Computed values

Formula	Space group	System	Functional	Remark	Result	lab value
RuPt4Pd	P4/mmm	-	PBEsol+DMFT	-	largest screened d-shell local moment in the paramagnetic phase 0.218 Bohr magnetons; instantaneous d-shell moment (maximum over sites) 1.610 Bohr magnetons; quasiparticle mass renormalisation 1.080	-
MgCu2SiSe4	Pmn21	Co substituting for Cu, 1 in 8	r2SCAN+rVV10	-	net spin magnetisation per cell 2 Bohr magnetons; maximum site-projected spin moment 1.869 Bohr magnetons	-
YScSb	P4/nmm	(100) surface plane, 10.7 Å film	r2SCAN+SOC	-	surface energy γ 1.23 J m⁻²	-
SrHfP2	R3m	(11-20) surface plane, 5.7 Å film	r2SCAN	-	surface energy γ 1.19 J m⁻²	-
La4H3FCl8	Imm2	-	rVV10	-	K_0 30 GPa	-
MgZr3Ti2	P4/mmm	neutral vacancy on the Mg sublattice (V(Mg)), 24-atom cell, from the pure elements	PET-OMAD-S (machine-learned potential)	-	E_form 1.47 eV	-
Ni3Sn2	R-3m	(10-11) surface plane, 17.6 Å film	r2SCAN	-	density of electronic states g(E) within roughly 0.2 eV on either side of the Fermi level 0.641 states/eV per atom	-
YNi2Ge	P6_3/mmc	(10-10) surface plane, 7.0 Å film	LDA	doubtful: it includes the strain energy of another functional's geometry	surface energy γ 2.15 J m⁻²	-
ordered Mg0.5Zn0.5S0.75Te0.25	Cm	Al dopant on a Mg site (Al(Mg)) (next to 2 S and 2 Te), 12.5% Al	r2SCAN	-	unit cell dimension a 13.29 angstrom; lattice parameter b 4.081 angstrom; cell length c 7.000 angstrom; mean dopant-site bond length (CN = 4) 2.437 angstrom; change in average atomic volume 0.192 %	-
CaRu2As2	I4/mmm	-	MGGAC	-	density of electronic states g(E) within roughly 0.2 eV on either side of the Fermi level 0.274 states/eV per atom	-
RhNiZn2	Fm-3m	-	r2SCAN	-	mean atomic volume 12.5 Å^3/atom	-
alpha-TiCr2	-	Mn dopant on a Ti site (Mn(Ti)), 1 in 8	SOGGA	-	substitution energy 1.27 eV	-
ordered CrSn1.5Si0.5	C2	-	r2SCAN	not the ground state; doubtful: it relaxed to a cell whose proportions differ from the given one's by over 8%	net spin moment 1.14 μB per atom	-
tantalum ditelluride	Cm	-	rev-vdW-DF2	-	mean atomic volume 26.7 Å^3/atom	TaTe2 (C2/m): volume = 26.32 Å³/atom (diffraction)
Hf6PdAs2	P31m	-	SOGGA	-	density of electronic states g(E) within roughly 0.4 eV on either side of the Fermi level 0.597 states/eV per atom	-
NbRhAs	Pnma	-	r2SCAN	-	D_calc 9.728 g cm⁻³; mean nearest-neighbour distance 2.496 angstrom; unit cell dimension a 6.456 angstrom; lattice parameter b 3.888 angstrom; cell length c 7.364 angstrom; average distance from As to its 9 nearest neighbors 2.618 angstrom	-